First-principles data

| Crystal | Symmetry | System | Functional | Result | observed |
|---|---|---|---|---|---|
| RuNbO4 | No. 7 | - | r2SCAN | mean atomic volume 15.3 Å3/atom | - |
| InAlP2 | No. 122 | - | r²SCANh | calculated band gap 2.45 eV | Al0.5In0.5P (alloy, F-43m): smallest direct gap = 2.61 eV (film, 6e+17 carriers per cm³, p-type cladding layer in laser structure, photoreflectance) |
| Li3InP2 | No. 122 | - | HSE06 | calculated band gap 2.06 eV | Li3InP2 (I41/acd): band gap = 1.99 eV (powder, UV-Vis reflectance) |
| Cs2P2S6 | No. 71 | - | HSEsol | calculated minimum direct energy gap 2.95 eV; ρ_calc 2.84 g/cm3; decomposition energy (negative if stable) -66 meV/atom | - |
| RbAgO | No. 139 | - | PBEsol | net magnetization 0.00 μB/atom | - |
| PdNb2S5 | No. 12 | - | r²SCAN+rVV10 | net magnetization 0.00 μB/atom | - |
| RbBaSb | P63/mmc | - | r²SCAN+rVV10 | ρ_calc 4.82 g/cm3; decomposition energy (negative if stable) -67 meV/atom; cohesion energy 2.97 eV/atom | - |
| GdBi2O4F | No. 123 | - | r2SCAN | maximum atomic magnetic moment μ_max 6.88 μB; μ_0M_s 0.00 T; energy of the lowest non-ferromagnetic order relative to the ferromagnetic state -1.1 meV per magnetic atom | - |
| Na3Sr3FeAs4 | No. 186 | - | r2SCAN | ΔE_f -0.93 eV/atom | - |
| Cr3BC | No. 63 | - | r2SCAN | mean atomic volume 9.2 Å3/atom | - |
| MnPt2(CN)4 | No. 2 | - | PBEsol | mean atomic volume 12.1 Å3/atom | - |
| K2AlNbO5 | P-6m2 | - | PBEsol | mean atomic volume 15.3 Å3/atom | - |
| HoIr2B2 | No. 70 | - | PBE | ρ_calc 12.95 g/cm3; decomposition energy (negative if stable) -45 meV/atom; DOS(E_F) 0.45 per eV per atom | - |
| Ta2RuRhSb2 | No. 122 | - | PBE | mean atomic volume 19.8 Å3/atom | - |
| CrVO4 | No. 9 | - | r2SCAN | ρ_calc 4.65 g/cm3; decomposition energy (negative if stable) 39 meV/atom; cohesion energy 5.71 eV/atom | - |
| Li3TaSe4 | No. 215 | - | an optimally tuned hybrid (PBE-based, with a spin-orbit correction) | calculated lowest direct band gap minus fundamental band gap from the optimally tuned hybrid 0.34 eV | - |
| UO | No. 166 | no spin | r2SCAN | ρ_calc 15.28 g/cm3; cohesion energy 6.40 eV/atom; DOS(E_F) 2.383 per eV per atom | UO (NaCl type, Fm-3m): density = 14.1 g/cm³ (X-ray) |
| wolframite-type InNbO4 | - | - | r2SCAN | mean atomic volume 12.1 Å3/atom | volume = 11.96 Å³/atom (diffraction) |
| ZrO2 | No. 29 | - | r2SCAN | ΔE_f -3.73 eV/atom | ZrO2 (phase not stated): formation enthalpy = -260 kcal/mol |
| RbAg5S3 | No. 125 | - | r²SCAN+rVV10 | B_0 49 GPa | - |
| K2NiO2 | No. 166 | - | r2SCAN | mean atomic volume 24.1 Å3/atom | K2NiO2 (I4/mmm): volume = 20.06 Å³/atom (diffraction) |
| GaBP2O8 | No. 82 | - | G0W0 from r²SCAN | calculated smallest vertical QP gap minus fundamental QP gap (G₀W₀ without e–h interaction) 0.05 eV | - |
| TlGaSe2 | I4/mcm | - | PBE | ρ_calc 6.49 g/cm3; decomposition energy (negative if stable) 18 meV/atom; cohesion energy 3.04 eV/atom | density = 6.72 g/cm³ (TlSe type, high-pressure form II, directly measured density) |
| KCr3F9 | No. 15 | - | r²SCAN+U | calculated minimum direct energy gap 1.30 eV | - |
| Ba5Mn2Te2F10 | No. 166 | - | r²SCAN+U | mean atomic volume 22.9 Å3/atom | - |
| K2SbCl6 | No. 2 | - | HSEsol | calculated band gap 1.08 eV | - |
| NaInSn2 | No. 19 | - | r2SCAN | ρ_calc 5.18 g/cm3; decomposition energy (negative if stable) 12 meV/atom; cohesion energy 2.70 eV/atom | - |
| Ba2Cu2ZnSe4 | No. 70 | - | r²SCAN+rVV10 | ΔE_f -0.99 eV/atom | - |
| Na3BiS3 | No. 161 | - | PBE | mean atomic volume 23.5 Å3/atom | - |
| YBe2Si2 | No. 139 | - | r2SCAN | ΔE_f -0.34 eV/atom | - |
| Li8Ni2Rh5B4 | No. 38 | - | r2SCAN | net magnetization 0.00 μB/atom | - |
| LiFeNiGe | No. 216 | - | r2SCAN | ρ_calc 6.77 g/cm3; cohesion energy 3.83 eV/atom; DOS(E_F) 0.192 per eV per atom | - |